Simulation summary

formula; space group; case; theory; atomic volume [Å³ per atom]; expt.
ordered PbS0.5Se0.5; P4/mmm; -; rSCAN; 27.8; -
InAl5Sb6; P31m; -; GGA-PBE; 31.2; -
Al2O3 (aluminum oxide); R3m; under uniaxial strain of +0.8% in the [0001] direction; PET-MAD-S 1.6+D3(BJ) (machine-learned potential); 9.0; unstrained Al2O3 (R-3c): volume 8.50 Å³/atom (diffraction)
Ru-Co-Ni-Al compound RuCoNiAl; F-43m; -; PET-OMat-S (machine-learned potential); 12.3; -
CoNiSi4 (cobalt nickel silicide); P4/mmm; under biaxial strain of -4.5% in the (001) plane; SevenNet-0 (machine-learned potential); 12.9; -
In3GaAl2N6 (indium gallium aluminum nitride); P3m1; under uniaxial strain of -1% in the [0001] direction; MACE-MPA-0+D3(BJ) (machine-learned potential); 13.1; -
Ba2Fe4P3Br3; Amm2; under uniaxial strain of +1.5% in the [100] direction; PET-OMat-S (machine-learned potential); 23.9; -
θ-Al2Cu; I4/mcm; -; GGA-PBEsol; 14.5; volume 14.96 Å³/atom (diffraction)
cubic SrSnO3; Pm-3m; -; GGA-PBE; 13.9; SrSnO3 (Pnma): volume 13.07 Å³/atom (diffraction)
PbSnSSe; R3m; -; DFT-LDA; 32.3; -
PbMnAs2 (lead manganese arsenide); R3m; pressurized to 4 GPa; BLYP; 27.4; -
Ge3SiO8; C2; -1% biaxial strain in the (001) plane; GGA-PBEsol; 14.4; -
ZrTiN2; R-3m; +3% biaxial strain in the (0001) plane; PET-OMAD-S (machine-learned potential); 10.9; -
WMo6C7; P-6m2; -; MACE-MPA-0 (machine-learned potential); 10.3; -
NaCl-type LaAs; -; under uniaxial strain of +0.5% in the [111] direction; GGA-PBEsol; 28.6; unstrained LaAs (Fm-3m): volume 29.09 Å³/atom (diffraction)
fluorite-type BaCl2; -; -; GGA-PBEsol; 31.6; volume 32.95 Å³/atom (diffraction)
Ag2ZnSnTe4 (silver zinc tin telluride); I-42m; under uniaxial strain of -1.5% in the [001] direction; MACE-MPA-0 (machine-learned potential); 33.1; -
Pt5PdGe2Si; Amm2; pressurized to 6 GPa; PET-OMAD-S (machine-learned potential); 14.4; -
ordered Sn0.2Si0.8C; P3m1; -; GGA-PBE; 11.6; -
brownmillerite-type Sr2In2O5; -; -; GGA-PBEsol; 15.5; volume 15.46 Å³/atom (diffraction)
InGaAsSb; R3m; -3% biaxial strain in the (0001) plane; PET-MAD-S 1.6 (machine-learned potential); 27.6; -
Ta4WC5; I4/m; +3% uniaxial strain along [001]; GGA-PBE; 11.3; -
CsPt2Se3 (cesium platinum selenide); R-3m; pressurized to 4 GPa; GGA-PBEsol; 25.0; -
B2 AuZn; Pm-3m; -; r2SCAN meta-GGA; 15.6; volume 15.48 Å³/atom (diffraction)
MnSnTa2O8; C2/m; -; GGA-PBEsol; 14.4; -
ordered CdSe0.5Te0.5; P-6m2; -; GGA-PBEsol; 24.8; -
Cu2PbO2 (copper lead oxide); C2/c; -; SCAN; 14.9; volume 15.08 Å³/atom (diffraction)
IrPdNi2Si4; Pm; -; GGA-PBEsol; 13.2; -
HfSiC2; R3m; pressurized to 6 GPa; GGA-PBE; 12.9; -
NaTlZn2H6; P4/mmm; at 5 GPa; GGA-PBEsol; 9.7; -
CuInSe2 (copper indium selenide); R3m; under uniaxial strain of +1% in the [11-20] direction; GGA-PBEsol; 24.0; unstrained CuInSe2 (I-42d): volume 24.30 Å³/atom (293 K, diffraction)
InAl2P3 (indium aluminum phosphide); P3m1; -; GGA-PBEsol; 22.0; -